Computed values

MoW2Ge3Si3 (#107), biaxial ε∥ = +2%, (001) plane | PET-MAD-S 1.6 (machine-learned potential) | volume: 14.6 Å³/atom
Zn3CdMg2O6 (#8), ε_[001] = -1.5%, uniaxial | MACE-MPA-0+D3(BJ) (machine-learned potential) | volume: 12.6 Å³/atom
Ta2O5 (#139), P = 5 GPa | MACE-MPA-0 (machine-learned potential) | volume: 18.3 Å³/atom; vs observed: Ta2O5 (Pmmm) at ambient pressure: volume 12.73 Å³/atom (diffraction)
Cu4Ni (#166), +3.6% shear, axes [1-100] and [0001] | MACE-MPA-0 (machine-learned potential) | energy relative to the unstrained cell: 2.020 meV/atom | shear stress: 1.491 GPa
Sc2In3N5 (#166), cell parameters taken from Lu3Sc2N5 | PBE | mean distance to the nearest neighbour: 2.315 Å | mean distance from the In site to its 6 nearest neighbours: 2.364 Å
thortveitite-type In2Ge2O7 (#12), ε_[001] = +0.5%, uniaxial | HSE06@PBE | calculated band gap: 3.76 eV; vs observed: unstrained In2Ge2O7 (C2/m): band gap 4.43 eV
HfZrSnS6 (P3m1), on the lattice of HfZrSnSe6 | r2SCAN+D3(BJ) | mean distance to the nearest neighbour: 2.592 Å | mean distance from the S site to its 3 nearest neighbours: 2.592 Å
BaSrHfZrO6 (Pmmm), on the lattice of BaSrHfTiO6 | PBE | mean distance to the nearest neighbour: 2.203 Å | mean distance from the Zr site to its 6 nearest neighbours: 2.044 Å